Computed values

- IrNiCuAl (F-43m), (110) surface, 6.2 Å film: DFT-r2SCAN DOS within ~0.2 eV of E_F 0.884 states/eV per atom
- Fr2RbSb (P63/mmc), (0001) surface plane, slab thickness = 6.0 Å: mBEEF calculated band gap 0.37 eV
- Ni5Pt3Pd6Al2 (C2): GAM (remark: doubtful) DOS within ~0.4 eV of E_F 1.098 states/eV per atom
- lithium magnesium nitride (LiMgN) (F-43m), (110) surface plane, slab thickness = 8.8 Å: TASK calculated direct gap E_g,dir 2.834 eV; vs observed: bulk LiMgN (alloy, Fm-3m): band gap = 3.3 eV
- ScPb2BiO6 (P21/c): DFT-HSE06 calculated max. energy gap near E_F 2.314 eV, calculated HOMO-LUMO energy gap ΔE_HL 2.314 eV
- Ga4NP2Sb (P3m1): BLYP (remark: doubtful: it includes the strain energy of another functional's geometry) ΔE_f -0.09 eV per atom
- AgCu (P4/nmm), (100) surface, 5.7 Å film: DFT-HSE06 calculated band gap 0.00 eV
- scheelite-type CaMoO4 (I41/a), S substituting for O, 1 in 16: DFT-HSE06 calculated max. energy gap near E_F 3.522 eV, calculated HOMO-LUMO energy gap ΔE_HL 3.522 eV; vs observed: undoped CaMoO4 (tetragonal scheelite, I41/a): band gap = 4.5 eV (single crystal, optical absorption)
- CaP3 (C2/m), (100) surface, 7.9 Å film: mBEEF (remark: doubtful: it includes the strain energy of another functional's geometry) surface energy γ 0.99 J/m2
- Ca6Ir6Al2Ga (Immm): DFT-r2SCAN ΔE_f -0.68 eV per atom
- V4In2CN (P-3m1): DFT-r2SCAN ΔE_f -0.58 eV per atom
- InGa3Te3S (P3m1), neutral Ga vacancy (site 2 of 3), calculated in a cell of 32 atoms: r2SCAN+D3(BJ) (remark: doubtful) net magnetic moment of the simulation cell (spin only) 0.333 Bohr magnetons, maximum local spin moment 0.035 Bohr magnetons
- AuAg6Zn2 (C2/m), (001) surface plane, slab thickness = 9.5 Å: HISS workfunction 4.22 eV
- Zn2GaPN4 (I-4): HSEsol calculated band gap 3.88 eV
- Sr2AsCl (R-3m), (11-20) surface plane, slab thickness = 11.1 Å: TASK IP 3.20 eV
- Ba2Pt4Ga3Sn (P-4m2), neutral He interstitial, relative to the pure elements, supercell of 30 atoms: r2SCAN+SOC (remark: doubtful: it includes the strain energy of another functional's geometry) formation energy E_f 1.42 eV